vdW-DF3-opt2 run on ordered AlSb0.75As0.25 in R-3m, under 6 GPa finished: density of electronic states g(E) within roughly 0.2 eV on either side of the Fermi level = 0.396 states/eV per atom
r²SCAN run on zinc aluminate spinel, -1% (110) biaxial strain finished: cell volume per atom = 9.3 Å3/atom [experimental value: unstrained ZnAl2O4 (Fd-3m): volume 9.44 Å³/atom (diffraction)]
r²SCAN run on scandium niobium oxide Sc5Nb2O12 in C2/m finished: cell volume per atom = 11.6 Å3/atom
GGA-PBEsol run on chalcopyrite silver aluminum selenide, +2% strain along [100], no Poisson relaxation finished: softest optical mode frequency at q = 0 (negative if unstable) = 28.12 cm⁻¹
r2SCAN+rVV10 run on zirconium niobium vanadium nitride Zr2NbVN4 in Pmm2 finished: calculated electronic band gap = 0.00 eV
HSE run on FeN4 in P-1 finished: magnetic moment = 0.00 μ_B/atom
r²SCAN run on V-Fe-Co-Ga compound VFeCoGa in F-43m (remark: doubtful) finished: magnetic moment = 0.27 μ_B/atom
HSE run on potassium lithium bismuth arsenide K2Li4BiAs in Pmm2 finished: formation energy = -0.61 eV atom⁻¹
r2SCAN+D3(BJ) run on sulfur dioxide (SO2) in P2_12_12_1, under 8 GPa finished: softest optical mode frequency at q = 0 (negative if unstable) = 101.1 cm⁻¹
PET-OMat-S (machine-learned potential) run on ZrPt2 in I4/mmm finished: polycrystalline shear modulus in the Voigt-Reuss-Hill approximation = 54.86 GPa, Hill Young's modulus E_H = 149.4 GPa, elastic stiffness c11 = 214.6 GPa, elastic stiffness c12 = 177.7 GPa, elastic stiffness c13 = 133.7 GPa, elastic stiffness c33 = 309.2 GPa
LDA run on wurtzite zinc telluride in P6_3mc, uniaxially strained by +1.5% along [11-20] finished: cell volume per atom = 26.9 Å3/atom [experimental value: unstrained ZnTe (P63mc): volume 27.59 Å³/atom (diffraction)]
HSE run on α-magnesium antimonide, uniaxially strained by +1% along [0001] finished: calculated electronic band gap = 0.61 eV [experimental value: unstrained Mg3Sb2 (P-3m1): band gap 0.82 eV (0 K)]
r2SCAN+D3(BJ) run on BaPtSO6 in P312 finished: cell volume per atom = 13.4 Å3/atom
GGA-PBEsol run on Ca-Pd-Li-Zn compound CaPdLiZn in R3m finished: incompressibility = 43 GPa
HSE run on rutile-type ruthenium dioxide, +1.5% (110) biaxial strain finished: cell volume per atom = 10.4 Å3/atom [experimental value: unstrained RuO2 (P42/mnm): volume 10.46 Å³/atom (diffraction)]
HSE03 run on lead tin niobium oxide Pb2SnNbO6 in R3m finished: density of electronic states g(E) within roughly 0.2 eV on either side of the Fermi level = 0.207 states/eV per atom
HSE run on HgZn3SeTe3 in R3m, under 1 GPa finished: cell volume per atom = 28.4 Å3/atom
HSE run on Ti-Pd-Au compound TiPdAu in I4mm finished: cell volume per atom = 15.9 Å3/atom
r²SCAN run on Ni-Sn compound Ni3Sn in I4/mmm, -2% (110) biaxial strain finished: cell volume per atom = 12.4 Å3/atom [experimental value: unstrained Ni3Sn (Fm-3m): volume 13.37 Å³/atom (diffraction)]
r²SCAN run on Y-Ir-In compound Y2IrIn in P4/mmm finished: cell volume per atom = 23.4 Å3/atom
SCAN run on MgPb2SSe2 in Cmc21 finished: CBM effective mass = 0.22 m_0
AM05 run on sodium hydrosulfide (NaHS) in P2_1/m finished: formation energy = -0.72 eV atom⁻¹ [experimental value: NaHS (R-3m): formation enthalpy -56.3 kcal/mol]
HSE run on Ba-Sc-Hg-Al compound BaScHg2Al2 in P-3m1 finished: softest optical mode frequency at q = 0 (negative if unstable) = 63.25 cm⁻¹
GGA-PBEsol run on silver copper indium telluride AgCuIn2Te4 in I-42m, -1% (001) biaxial strain finished: cell volume per atom = 31.0 Å3/atom
PET-MAD-S 1.6 (machine-learned potential) run on In3Al5P6As2 in R3m finished: cell volume per atom = 23.0 Å3/atom
PET-OMat-S (machine-learned potential) run on niobium tungsten vanadium carbide NbW3VC5 in P3m1 (remark: without LO-TO splitting) finished: highest phonon wavenumber at q = 0 (without LO–TO splitting) = 737 cm⁻¹
r²SCAN run on beryllium magnesium tin phosphide BeMgSn2P4 in I-42m finished: cell volume per atom = 22.2 Å3/atom
HISS run on Ba-Zn-Au compound Ba4ZnAu in P4/mmm finished: calculated electronic band gap = 0.00 eV
r²SCAN run on Ru-In compound RuIn3 in P4_2/mnm, uniaxially strained by +0.8% along [110] finished: softest optical mode frequency at q = 0 (negative if unstable) = 48.89 cm⁻¹
r²SCAN run on Ra4SO3 in C2/m finished: CBM effective mass = 0.31 m_0
N12 run on wurtzite-kesterite silver zinc tin sulfide, +1.5% (001) biaxial strain finished: calculated lowest direct band-gap energy E_dir = 0.974 eV
HSE run on barium calcium beryllium antimonide BaCaBeSb2 in Cmc2_1, under 0.5 GPa finished: calculated electronic band gap = 0.61 eV